In the lab, AlYO3 (P63/mmc) at ambient pressure shows a volume of 12.34 Å³/atom (diffraction).
Task: estimate the DFT-r2SCAN result for cubic perovskite AlYO3 (5 GPa).
Answer: average volume per atom 9.8 Å³/atom

As measured, Zn (P63/mmc) has a shear modulus of 42 GPa (rolled), a Young's modulus of 108.4 GPa (polycrystal, 298 K, commercially pure, fine-grained), a C11 of 161 GPa (hcp, single crystal, 298 K), a C12 of 34.2 GPa (hcp, single crystal, 298 K), a C13 of 50.1 GPa (single crystal, 298 K, adiabatic) and a C33 of 63.47 GPa (single crystal, 295 K).
Q: What does PET-OMAD-S (machine-learned potential) give for hcp Zn?
A: The Voigt–Reuss–Hill shear modulus is 16.56 GPa, the VRH Young's modulus is 46.87 GPa, the elastic stiffness c11 is 112.2 GPa, the elastic stiffness c12 is 90.90 GPa, the elastic stiffness c13 is 79.37 GPa and the elastic stiffness c33 is 107.8 GPa.

Task: estimate the DFT-PBEsol result for ReCrS6 (space group P4/m, no. 83) (5 GPa).
Answer: DOS near EF (about ±0.2 eV) 0.430 states/eV per atom

Task: estimate the RPBE result for Nb2LiNaO6 (space group R3, no. 146).
Answer: electron effective mass 1.59 m₀

Task: estimate the optB88-vdW result for CaZnBiF (space group P4/nmm).
Answer: ΔHf -1.81 eV atom⁻¹

Task: estimate the DFT (LDA) result for WNbS2Se2 (space group P-6m2, no. 187) (2 GPa).
Answer: DOS near EF (about ±0.2 eV) 0.488 states/eV per atom

Q: What does SCAN give for YLaO3 (space group P3m1, no. 156) (+0.75% [0001] uniaxial strain)?
A: The average volume per atom is 15.0 Å³/atom.

Q: What does DFT-PBE give for CdGeTi2O6 (space group R3, no. 146) (in the MgGeTi2O6 lattice) (remark: without LO-TO splitting)?
A: The top zone-centre optical mode is 667 cm^-1.

Q: What does PBE+D3 give for BiZnMgI (space group P3m1, no. 156)?
A: The ΔHf is -0.21 eV atom⁻¹.

Q: What does DFT-HSE06 give for PbInCo3S2 (space group R-3m, no. 166) (remark: doubtful: the step to a band edge, which was taken from another method's bands, may not hold here)?
A: The computed smallest valence-to-conduction band gap at the same k-point is 0.738 eV.

Q: What does DFT-PBEsol give for AlGaN2 (space group R-3m, no. 166) (12 GPa)?
A: The computed smallest valence-to-conduction band gap at the same k-point is 3.163 eV.

Task: estimate the DFT-r2SCAN result for Nb2Ta4N3 (space group Cm, no. 8).
Answer: average volume per atom 13.4 Å³/atom

Task: estimate the LAK result for rock-salt ScSb (+2% [001] uniaxial strain).
Answer: DOS near EF (about ±0.2 eV) 0.144 states/eV per atom, E_strain 4.030 meV/atom and σ (uniaxial, tension positive) 2.571 GPa

Task: estimate the DFT-PBEsol result for TiCoCuNi (space group P4mm).
Answer: c-axis resistivity scaling figure of merit (ρ0λ) 34.76 10⁻¹⁶ Ω m²

Q: What does DFT-PBEsol give for hexagonal YPdAl (space group P-62m) (-3% biaxial strain in the (11-20) plane)?
A: The DOS near EF (about ±0.2 eV) is 0.697 states/eV per atom.

Q: What does DFT-PBEsol give for SrZrO3 (space group Pnma) (-1.5% uniaxial strain along [010])?
A: The E_strain is 2.405 meV/atom and the σ (uniaxial, tension positive) is -3.727 GPa.